DFT results

QSGW with the vertex predicts that potassium triniobate (space group P2_1/m) has a vertex-corrected QSGW band gap of 6.34 eV and a smallest direct gap in vertex-corrected quasiparticle self-consistent GW of 6.39 eV. When KNb3O8 (Cmcm) is measured, the band gap is 3.7 eV (powder). r2SCAN+rVV10 predicts that Th3AsN3 (space group R3m) has a formation energy of -1.86 eV per atom. r2SCAN+rVV10 predicts that Ba3Ta2S7 (space group I4/mmm) has a volume of 24.4 Å³/atom. r²SCAN gives filled skutterudite LaRu4As12 (space group Im-3) a magnetization M of 0.00 μ_B/atom. r2SCAN+U gives Na2Mn(SO4)2 (space group C2/c) a formation energy of -1.96 eV per atom. Experimentally, Na2Mn(SO4)2 (phase not stated) has a formation enthalpy of -585.5 kcal/mol (298 K). r2SCAN+rVV10 predicts that Bi4InSe7 (space group P-3m1) has a volume of 28.4 Å³/atom. r2SCAN+rVV10 gives CuSn2 (space group Fm-3m) a formation energy of 0.06 eV per atom. r²SCAN predicts that the (111) surface of ReBe16Sn15As32 (space group P-4) (remark: may be polar) has a surface energy γ of 0.80 J/m^2. r2SCAN+rVV10 predicts that the (100) surface of HgAlI4 (space group P-1) has a surface energy γ of 0.19 J/m^2. HSE predicts that CdSb4Te7 (space group P-3m1) has a computed electronic band gap of 0.32 eV. r2SCAN+D4 gives YCl2 (space group R3m) a shear modulus of 14 GPa and a Young's modulus E of 35 GPa. r²SCAN predicts that a (101)-oriented Sr3Pd2Cu surface (space group Pnma) has an electron work function of 2.57 eV. an estimate of Ce³⁺'s light (r2SCAN+U ΔSCF and a learned potential's force constants) predicts that calcium acid pyrophosphate (space group C2/c) has a Ce(III) luminescence Stokes shift (est.) of 0.20 eV and an estimated bandwidth of each component of the Ce³⁺ emission doublet at room temperature of 189 meV. r2SCAN+rVV10 predicts that a (10-10)-oriented Zr2CSe MAX phase surface has an electron work function of 3.51 eV. GGA-PBEsol gives CrB-type NdGa (remark: 4f moments left out) a magnetization M of 0.00 μ_B/atom. r²SCAN gives LiBC (space group P63/mmc) a bulk modulus K of 159 GPa.